Computed values

cubic ZnS by r²SCAN+rVV10 => mass per unit volume 4.18 g/cm^3, decomposition energy (negative if stable) -571 meV per atom, crystal binding energy relative to isolated atoms 3.35 eV per atom [measured: density 4.09 g/cm³ (β, 300 K), cohesive energy 3.17 eV per atom (sphalerite)]
Cu₂GaAlSe₄ (space group I-4), carriers: electrons by full matrix elements in PBEsol, on HSE06's bands => μn computed using full matrix elements 1500 cm² V⁻¹ s⁻¹
KUS₃ (space group Pnma) by DFT-r2SCAN => bulk modulus 25 GPa
AuScS₂ (space group R-3m) by G0W0@r²SCAN, with spin-orbit coupling where it matters, averaged at 300 K, over all directions => G₀W₀ mean hole effective mass mh* 0.61 m_0
Ag₂CuO₄ (space group P2₁/c) by DFT-HSE06 => maximum atomic magnetic moment μ_max 0.71 Bohr magnetons, net magnetization 0.00 T
Al₆MoO₁₂ (space group R-3), (11-26) surface by DFT-r2SCAN => γ_surf 1.62 J m-2
AlVO₂(OH)₂ (space group C2/m) by r²SCAN+rVV10 => mass per unit volume 3.53 g/cm^3, decomposition energy (negative if stable) 31 meV per atom, crystal binding energy relative to isolated atoms 5.40 eV per atom
BiO₂ (space group F-43m) by DFT-r2SCAN => theoretical band gap 0.00 eV [measured: BiO2 (C2/c): optical gap 2.0 eV (at an unstated temperature)]
La₈BiP₆S (space group Fm-3m) by DFT-PBEsol => mass per unit volume 5.82 g/cm^3, decomposition energy (negative if stable) 49 meV per atom, DOS at the Fermi level 0.19 per eV per atom
Ca₃As₂F₄ (space group Pmm2) by DFT-r2SCAN => volume 17.1 A^3/atom
Zr2H (space group Pn-3m) by DFT-PBEsol => bulk modulus 109 GPa
Cs₂W₆Br₃Cl₁₁ (space group R3), (01-12) surface by DFT-r2SCAN (remark: perhaps lowered by a distortion) => γ_surf 0.09 J m-2